Computed values

formula & symmetry & system & theory & remark & computed bandgap [eV] & experiment \\
\hline
B₂FeTiW & Cmmm & - & r²SCAN & - & 0.00 & - \\
NiPtHg4 & P4/mmm & - & r²SCAN & - & 0.00 & - \\
Be₃F₁₂Sc₂ & P2₁3 & - & PBE0 & - & 10.24 & - \\
K₂PtI₆ (dipotassium hexaiodoplatinate) & P4/mnc & - & HSE06 & - & 1.45 & band gap 1.36 eV (powder) \\
La₂NaO₆Ta & I4/m & - & r²SCAN & - & 3.97 & - \\
TaBO4 & Pmmn & - & HSE06 & - & 4.71 & - \\
LaP3O9 & C2221 & - & an optimally tuned hybrid with spin-orbit coupling & - & 9.67 & - \\
Lu₆Sb₂V & Cmcm & - & r²SCAN & - & 0.00 & - \\
O₆RhSc₃ & R3 & - & HSE06 & - & 3.86 & - \\
AlBiO₃ & R3m & - & HSE06+D3 & - & 4.11 & - \\
CsRbPa2Se6 & Amm2 & - & r2SCANh & - & 2.00 & - \\
CuS₂Y & Pnma & - & PBE & - & 1.62 & - \\
Rb₂S₃TeZn₃ & P2₁/c & - & HSEsol & - & 3.36 & - \\
PbSSeSn & Pmc2₁ & - & HSE06 & - & 0.85 & - \\
HoTiSi & P4/nmm & - & r²SCAN & 4f levels left out & 0.00 & - \\
BaBeO₄Ti & P3̄ & - & HSE06 & - & 6.36 & - \\
Hf₂LaNaO₆ & Fm3̄m & - & HSE06 & - & 4.67 & - \\
RbLiZnBr4 & I-4 & - & r²SCAN & - & 4.54 & - \\
ClFPd & I4₁ & - & HSE06 & - & 1.84 & - \\
Ti2Pd2In & P42/mnm & - & r²SCAN & - & 0.00 & - \\
TlCaCl₃ (thallium calcium chloride) & Cmcm & - & DD-RSH-CAM with spin-orbit coupling & - & 6.01 & - \\
Fe₅O₆ & P1̄ & - & r2SCAN+U & - & 1.36 & - \\
KTlH2S2 & I4/m & - & HSE06 & - & 2.74 & - \\
Ni₂Sr₁₃Zn₂ & Immm & spin-paired calculation & r²SCAN & - & 0.00 & - \\